First-principles data

Calculations on Hf2ZnN in P6_3/mmc, hexagonal (P = 4.5 GPa) with HSE06 yield a calculated energy band gap of 0.0 eV.

Calculations on As4TeSe3Cl4 in P1, triclinic with MN12-SX yield a calculated energy band gap of 1.5 eV.

With LDA, we obtain for Ir6Zn3ZrAl2 in Immm, orthorhombic a calculated energy band gap of 0.0 eV.

Calculations on AuCd2InSe4 in Cm, monoclinic with HISS yield a calculated energy band gap of 0.7 eV.

Calculations on Mg2Zn3S4Se in Imm2, orthorhombic with HSE06 yield a calculated energy band gap of 3.4 eV.

With r2SCAN+SOC, we obtain for PtAgCu in I4mm, tetragonal a calculated energy band gap of 0.0 eV.

With rev-vdW-DF2, we obtain for Hf2SnS4TeSe in Cm (+3.38% shear strain between [100] and [010]) a calculated energy band gap of 0.0 eV.

Calculations on Cu2Al2Te3S in C2, monoclinic with HSE06 yield a calculated energy band gap of 2.1 eV.

Calculations on Cu2CdSnS2Se2 in Fmm2, orthorhombic with HSE12+SOC yield a calculated energy band gap of 1.1 eV.

Calculations on Rb2Na2ThO4 in C2/m, monoclinic with DD-r2SCANH yield a calculated energy band gap of 4.9 eV.

With DSH+SOC, we obtain for LaY2LuO6 in P3m1, trigonal ((0001)-plane biaxial strain: -1.5%, cell clamped out of plane) a calculated energy band gap of 6.7 eV.

Calculations on indium(III) sulfide (In2S3) in C2/m, monoclinic (+3% biaxial strain parallel to (001)) with r2SCAN+D3(BJ) yield a calculated energy band gap of 1.3 eV. In the lab, unstrained In2S3 (I41/amd) shows a band gap of 2.12 eV (powder, optical characterisation).

With HSE12+SOC, we obtain for Cd3Zn2Se2Te3 in Imm2 (+2% biaxial strain in the (010) plane, other dimensions held) a calculated energy band gap of 1.3 eV.

With r2SCAN, we obtain for Cd3ZnTe4 in P3m1, trigonal a calculated energy band gap of 1.2 eV.

With HSE06, we obtain for IrSnTe in P2_1/c, monoclinic (-1.5% biaxial strain parallel to (001)) a calculated energy band gap of 0.4 eV.

Calculations on ZrSnS2Se2 in Pm (at 6 GPa) with HSE06+D3(BJ) yield a calculated energy band gap of 0.0 eV.

With LDA, we obtain for CuCl3 in C2/m, monoclinic (remark: not the ground state) a calculated energy band gap of 0.0 eV.

With rVV10, we obtain for NbWMo2Se8 in Pmm2, orthorhombic a calculated energy band gap of 0.0 eV.

Calculations on tristrontium tungstate (Sr3WO6) in C2/m, monoclinic with mTASK yield a calculated energy band gap of 4.2 eV.

Calculations on B2NP in I-42d with LDA yield a calculated energy band gap of 2.3 eV.

Calculations on PtCd5 in Cmmm with HSE06 yield a calculated energy band gap of 0.0 eV.

With PBEsol+DMFT, we obtain for V2SSeTe2 in R3m, rhombohedral a calculated energy band gap of 0.0 eV.

With HSE06, we obtain for NbMoGe2 in P3m1, trigonal a calculated energy band gap of 0.0 eV.

With HSE06, we obtain for Be3Zn3S5Se in P3m1, trigonal (+2% biaxial strain parallel to (0001)) a calculated energy band gap of 3.3 eV.